lanthanum monogermanide (space group Pnma); r2SCAN; density 6.502 g/cm³; mean distance to the nearest neighbour 2.935 Å; lattice constant a 8.533 Å; lattice constant b 4.136 Å; lattice constant c 6.123 Å; mean distance from the La site to its 7 nearest neighbours 3.244 Å [experimental value: a = 8.467, b = 4.13, c = 6.11 Å (polycrystal, powder X-ray diffraction, on the paper's own axes)]
PbBe2SiP4 (space group I-4); SG4; volume 18.2 Å³ per atom
L12 NiPt3; r2SCAN (remark: doubtful: the run may have ended in a false, metastable or unconverged electronic or spin state); density of states within about 0.2 eV of the Fermi level 1.327 states/eV per atom; mean Fermi velocity 3.227 10⁵ m/s; spin polarisation near the Fermi level -47.57 %; largest spin moment on one atom 1.032 μB
Au3AsTe4 (space group I-42m); r2SCAN; density of states within about 0.2 eV of the Fermi level 0.408 states/eV per atom
Al5CoRu4 (space group P4/mmm); PBEsol; volume 12.8 Å³ per atom
NbMo2Se2Te4 (space group P-6m2); LDA; density of states within about 0.2 eV of the Fermi level 0.482 states/eV per atom
SrPt3Al2 (space group P6/mmm), on the lattice of LaPt3Al2; rMS-RPBEl; calculated band gap 0.00 eV
Zn5S3SeTe (space group R3m); BEEF-vdW; calculated band gap 0.19 eV
Cd3MgSTe3 (space group Pm); PBEsol; energy of formation -0.54 eV per atom
Hf2ZrRh (space group P4/mmm), +1.6% uniaxial strain along [110], other dimensions held; HSE06 (remark: without LO-TO splitting); top optical phonon 181 cm⁻¹
IrRu (space group P4/nmm); PBEsol; density of states within about 0.2 eV of the Fermi level 0.870 states/eV per atom; mean Fermi velocity 6.500 10⁵ m/s; Drude plasma energy (mean over directions) 9.566 eV; Drude plasma energy (in the basal plane) 9.841 eV; Drude plasma energy (along c) 8.993 eV; resistivity times mean free path, ρλ (mean over directions) 4.183 10⁻¹⁶ Ω m²
FeCoSi2 (space group P4/mmm); SCAN; calculated band gap 0.00 eV
Zn3Hg2S4Se (space group Imm2); r²SCAN+rVV10; energy of formation -0.67 eV per atom
RbZnAs (space group P4/nmm); PET-MAD-S 1.6 (machine-learned potential); lowest optical phonon at the zone centre (negative if imaginary) 64.98 cm⁻¹
Ga2SbS4 (space group I4/m), +2.4% biaxial strain in the (001) plane, other dimensions held; LAK (remark: doubtful: a missing or small moment may come from starting with too little spin, or none); density of states within about 0.2 eV of the Fermi level 0.701 states/eV per atom
B19 PtMo; OFR2; volume 15.0 Å³ per atom
K3ClI2 (space group P-3m1); PBEsol; calculated smallest direct gap 3.799 eV
BiSnPd4 (space group F-43m); HISS; density of states within about 0.2 eV of the Fermi level 0.839 states/eV per atom; elastic constant C11 91.92 GPa; elastic constant C12 145.2 GPa; elastic constant C44 -54.04 GPa
Sb2Al3As5 (space group I-4m2), under an applied pressure of 3 GPa; SCAN; volume 24.9 Å³ per atom
GaCuW4 (space group I422); HSE06; density of states within about 0.2 eV of the Fermi level 0.328 states/eV per atom; shear modulus (Hill average) 83.61 GPa; Young's modulus (Hill average) 227.2 GPa; elastic constant C11 354.2 GPa; elastic constant C12 274.9 GPa; elastic constant C13 184.1 GPa
Na2RbLiSe2 (space group P4mm); PBEsol; hole mass (harmonic mean over directions) 0.674 m_e
AuPd5Ta4 (space group Cmmm); r2SCAN; lowest optical phonon at the zone centre (negative if imaginary) 74.49 cm⁻¹
Cd2SrP2 (space group P-3m1), with the lattice vectors of CaCd2P2; PBEsol (remark: without LO-TO splitting); top optical phonon 278 cm⁻¹
AlY3N (space group Pm-3m), -0.8% isotropic strain within the (111) plane; r²SCAN+rVV10; volume 21.3 Å³ per atom
nickel orthosilicate spinel; PBEsol; net moment 0.57 μB per atom
GaLu3N (space group Pm-3m); PBEsol; energy of formation -1.06 eV per atom
RuKO3 (space group P21/m); TPSS; density of states within about 0.2 eV of the Fermi level 0.434 states/eV per atom; spin polarisation near the Fermi level 91.84 %; largest spin moment on one atom 0.593 μB
GaInS2 (space group R3m); PBEsol; bulk modulus 58 GPa
InZnIrZr (space group F-43m); MS-B86bl; density of states within about 0.2 eV of the Fermi level 0.210 states/eV per atom; mean Fermi velocity 2.722 10⁵ m/s
VNi (space group Pm-3m), with the lattice vectors of MoV; r²SCAN+rVV10; calculated band gap 0.00 eV
Pd4LuLaBa2P4 (space group C2/m); HISS; volume 21.8 Å³ per atom
Mg2In2I3BrCl2 (space group Fmmm); TPSSh (remark: doubtful: the cell and its end members may not have kept one structure); energy of mixing from MgInBr2Cl and MgInI2Cl in the P4/mmm structure 5.578 meV/atom